Calculated properties

Calculations on monoclinic PdNi₇Si₈ [Cm, No. 8] with GFN1-xTB (tight binding) (remark: doubtful: it relaxed to a cell whose proportions differ from the given one's by over 8%) yield a volume of 14 Å³ per atom. Calculations on tetragonal Sr₂TiMoO₆ [I4/m, No. 87] (+1% (110) biaxial strain) with DFT (PBEsol) yield a volume of 12 Å³ per atom. With rigid-ion Morse (force field), we obtain for MgNiO2 [R-3m] (-2.4% biaxial strain in the (0001) plane) a volume of 9 Å³ per atom. Calculations on BN [F-43m] with PET-OMat-S (machine-learned potential) yield a volume of 6 Å³ per atom. When it is measured, the volume is 5.91 Å³/atom (diffraction).